First-principles data

Calculations on Ca$_{6}$N$_{2}$P (C2/m, monoclinic) with DFT-r2SCAN yield a volume per atom of 24.4 Å³ per atom.
Calculations on manganese(II) fluoride (Pbcn, orthorhombic) with r²SCAN+U yield a volume per atom of 12.9 Å³ per atom. In the lab, MnF2 (P42/mnm) shows a volume of 13.11 Å³/atom (diffraction).
With DFT-r2SCAN, we obtain for Bi$_{2}$Hf$_{3}$VZr$_{3}$ (P$\bar{6}$2m, hexagonal) a volume per atom of 22.4 Å³ per atom.
With r²SCAN+U, we obtain for B$_{2}$MnNi$_{5}$O$_{10}$ (Pmc2$_{1}$, orthorhombic) a volume per atom of 9.2 Å³ per atom.
With r²SCAN+rVV10, we obtain for Nb$_{2}$Se$_{3}$ (P3m1, trigonal) a volume per atom of 20.3 Å³ per atom. Experimentally, Nb2Se3 (P21/m) has a volume of 20.02 Å³/atom (diffraction).
With DFT-r2SCAN, we obtain for CCaCu$_{2}$O$_{9}$Ra$_{4}$ (Amm2, orthorhombic) (remark: Its Cu is formally divalent, but has no moment here. Opposed spins weren't tried, and may lie lower and have a far wider gap, so this state and its values may be false) a volume per atom of 16.8 Å³ per atom.
With r²SCAN+rVV10, we obtain for C24H22N2O22V2 (P-1) a volume per atom of 9.5 Å³ per atom.
With r²SCAN+U, we obtain for Mn3(AsO4)(OH)4 (Pnma) a volume per atom of 10.4 Å³ per atom. Measurements on it find a volume of 10.31 Å³/atom (293 K, diffraction).